Computed values

Crystal  Symmetry  Case  experiment  Functional  Remark  Calculated bandgap [eV]
rock-salt magnesium oxide  -  -  band gap = 7.8 eV  PBE0@PBE  -  7.58
MgZnO2  P4/mmm  -1.5% biaxial strain in the (100) plane  Mg0.5Zn0.5O (alloy): band gap = 4.5 eV (film, metastable solid solution)  GW (G₀W₀@PBE)  -  3.16
Ge2BiSbTe5  Cm, monoclinic  biaxially strained by -0.75% in the (001) plane  -  vdW-DF-cx  doubtful: the gap is so narrow that the bands may be crossed or inverted  0.14
PbF2 (lead fluoride)  Fm-3m, cubic  biaxially strained by -2.4% in the (001) plane  unstrained PbF2 (cubic, Fm-3m): band gap = 5.0 eV  PBE  -  4.21
InBP2  P-4m2, tetragonal  -  -  PBE  -  0.15
V2CSi  R-3m  -  -  revTPSS  -  0.00
Bi2FeAlO6  R3, rhombohedral  -  -  r2SCAN  not the ground state  1.76
Cd4CCl4  I4/mmm, tetragonal  -  -  HSE06@PBE  -  1.37